First-principles data

According to PET-MAD-S 1.6 (machine-learned potential), cubic ScN (+1.5% uniaxial strain along [111]) (remark: without LO-TO splitting) has a highest Γ-point phonon frequency of 354 cm-1. Measurements on ScN (Fm-3m) find a highest zone-centre phonon of 340.7 cm⁻¹ (film, spectroscopic ellipsometry).
According to HSE06 hybrid DFT, CsPO3 (Immm) has a formation enthalpy of -2.26 eV per atom. When CsPO3 (P21/c) is measured, the formation enthalpy is -1241 kJ/mol (298.15 K, National Bureau of Standards evaluation).
According to GGA-PBEsol, tetragonal B2AsBi (No. 115) (on the lattice of B2AsSb) has a computed minimum vertical band gap of 0.690 eV.
At the HSE06 hybrid DFT level, Pd2Si (P4/nmm) shows an average DOS within approximately ±0.4 eV of the Fermi level of 0.115 states/eV per atom.
According to r2SCAN meta-GGA, tetragonal Cd2RbCsP2 (No. 99) has a formation enthalpy of -0.45 eV per atom.
At the GGA-PBEsol level, BeZn2S3 (Imm2) (at 6 GPa) (remark: without LO-TO splitting) shows a highest Γ-point phonon frequency of 597 cm-1.
According to DFT-LDA, tetragonal Ti2Si (No. 140) has an average DOS within approximately ±0.4 eV of the Fermi level of 0.662 states/eV per atom.
At the MACE-MPA-0 (machine-learned potential) level, Ag5Sn2 (P4/mmm) shows a C44 of 26.63 GPa, a VRH Poisson's ratio of 0.430, a longitudinal sound velocity vl (polycrystalline) of 2.828 km s⁻¹, a polycrystalline transverse sound velocity of 0.988 km s⁻¹ and a Debye temperature (elastic) of 120.8 K.